Within r2SCAN+rVV10, Ag2CdGeS4 (Pmn21) is found to have a κph,a (300 K, r2SCAN BTE) of 0.73 W m-1 K-1, a κ_lat,b (300 K, BTE, r2SCAN) of 0.43 W m-1 K-1, a lattice thermal conductivity κL in the c direction at 300 K from the phonon BTE with the r2SCAN functional of 0.61 W m-1 K-1, a cutoff MFP giving half of the total lattice thermal conductivity at 300 K by the BTE with the r2SCAN meta-GGA of 12.6 nm, an average LTC at 300 K excluding isotope scattering, from r2SCAN Boltzmann transport calculations of 0.60 W m-1 K-1 and a r2SCAN BTE 4ph share of heat-carrying phonon scattering at T = 300 K of 29.0 %.
Within r2SCAN+U, BaFe(SO4)2 (P-1) is found to have an enthalpy of formation of -2.1 eV per atom.
monoclinic Ag2Au2In (C2/c) (wavelength: 248, thickness: 10) was studied in r²SCAN, where its b* color value (+ yellow, − blue) equals 11, its C* equals 11, its α_sol (flat surface) equals 19 %, its T_vis (daylight, 10 nm thick film) equals 38 %, its hyperbolic bandwidth equals 0.00 eV and its polarised reflectance contrast ΔR at 248 nm equals 3 points.
Within perturbation theory (r2SCAN), orthorhombic Cu2RbS4Ta (Ama2) is found to have a high-frequency dielectric constant used as input to AMSET of 4.7.
monoclinic GeNa2O4Zn (Pc) was studied in r²SCAN, where its mass per unit volume equals 3.89 g/cm^3, its decomposition energy ΔEd (compound minus competing phases) equals -20 meV per atom and its cohesive energy per atom equals 4.25 eV per atom.
Within r2SCANh, orthorhombic In2Se4Sr (Fddd) is found to have an enthalpy of formation of -1.3 eV per atom.
triclinic K2Se3Sn (P-1) was studied in r²SCAN, where its bulk elastic modulus equals 15 GPa.
Within r²SCAN, the (11-1) face of monoclinic O4SnZr (P2/c) is found to have an E_surf of 1.3 J/m^2.
CaPaF6 (P321) was studied in r²SCAN, where its modulus of rigidity (G) equals 37 GPa and its Young's modulus (Y) equals 97 GPa.
Sm3NiSi2 (Pnma) (wavelength: 633, thickness: 10) was studied in PBEsol, where its b* color value (+ yellow, − blue) equals 4, its C* equals 4, its α_sol (flat surface) equals 47 %, its T_vis (daylight, 10 nm thick film) equals 30 %, its hyperbolic bandwidth equals 0.00 eV and its polarised reflectance contrast ΔR at 633 nm equals 10 points.
NiAs-type ScTe (spin-orbit: if heavy) was studied in Ziman's formula (on r2SCAN's electron-phonon coupling, with PBEsol's spin-orbit correction), where its (1/ρ)(dρ/dT) of the phonon-limited resistivity at 300 K in r2SCAN with any SOC correction equals 0.359 % per K.
Within PBEsol, orthorhombic La2Sb2Y (Pnma) is found to have an enthalpy of formation of -1.0 eV per atom.
The (120) face of orthorhombic N2OZr6 (Pnnm) was studied in r²SCAN, where its E_surf equals 1.8 J/m^2.
Within r2SCAN with independent particles and HSE06's gap, where absorption reaches 1 per μm, zincospiroffite (O8Te3Zn2) (gap: HSE06, wavelength: 589, thickness: 500) is found to have a photon energy at which the absorption coefficient reaches 1 μm⁻¹ of 4.75 eV.
Within r²SCAN, orthorhombic O20Pb7Ti3 (Cmmm) is found to have a static εr of 46.
Within r²SCAN, the (010) face of clinohedrite (CaZnSiO4·H2O) is found to have an E_surf of 0.7 J/m^2.
CaLaCrTiO6 (P21) was studied in r2SCAN+U, where its mass per unit volume equals 5.40 g/cm^3 and its decomposition energy ΔEd (compound minus competing phases) equals 8 meV per atom.
monoclinic Ag3Al4 (C2/m) was studied in r²SCAN, where its magnetic moment equals 0.0 μB per atom.
Within vdW-DF3-opt2, monoclinic BiCuO2 (P2_1/m) is found to have a calculated bandgap of 0.8 eV.
Within HSE06, rhombohedral AlAsSeZn (R3m) (carriers: electrons) is found to have a min[E_CB2(k) − E_CB1(k)] for k near the CBM (HSE06) of 0.81 eV and a min[E_CB2(k) − E_CB1(k)] for k near the CBM (HSE06, up to 5 eV) of 0.81 eV.
The (21-30) face of hexagonal Al3Nb2Pd (P6_3/mmc) was studied in r²SCAN, where its E_vac − EF equals 4.3 eV.
Within r2SCAN+rVV10, zinc-blende InAs (F-43m) is found to have a κph,a (300 K, r2SCAN BTE) of 26.81 W m-1 K-1, a κ_lat,b (300 K, BTE, r2SCAN) of 26.81 W m-1 K-1, a lattice thermal conductivity κL in the c direction at 300 K from the phonon BTE with the r2SCAN functional of 26.81 W m-1 K-1, a cutoff MFP giving half of the total lattice thermal conductivity at 300 K by the BTE with the r2SCAN meta-GGA of 434.8 nm, an average LTC at 300 K excluding isotope scattering, from r2SCAN Boltzmann transport calculations of 26.87 W m-1 K-1 and a r2SCAN BTE 4ph share of heat-carrying phonon scattering at T = 300 K of 24.0 %. Experiment gives it a thermal conductivity of 0.27 W/(cm K) (cubic, 300 K) and a thermal conductivity of 30 W/(m K) (300 K).
triclinic Ca13Pr2 (P-1) was studied in r²SCAN (remark: 4f moments left out), where its magnetic moment equals 0.0 μB per atom.
tetragonal Ge3P4 (I-42m) (temperature: 300) was studied in Boltzmann equation in r2SCAN, where its r2SCAN BTE lattice thermal conductivity at 300 K, averaged over x, y and z equals 21.21 W m-1 K-1, its minimum over directions of the lattice thermal conductivity κl at 300 K from r2SCAN Boltzmann transport equals 20.81 W m-1 K-1, its κL anisotropy (max/min) at 300 K from the r²SCAN phonon BTE equals 1.06, its mean relative spectral width of the phonon modes at 300 K from Boltzmann transport theory at the r²SCAN level equals 0.33 % and its proportion of κL due to wave-like phonon tunnelling at 300 K (Boltzmann equation, r2SCAN) equals 0.35 %.